Simulation summary

According to r2SCAN+rVV10, cobaltkieserite (CoSO4·H2O) has an energy of formation of -1.36 eV/atom. In experiments on it, the formation enthalpy is -1199 kJ/mol for CoH2SO5 (298.15 K, compiled experimental value).
According to r²SCAN, CaNiSn [P4/nmm] has an energy of formation of -0.49 eV/atom.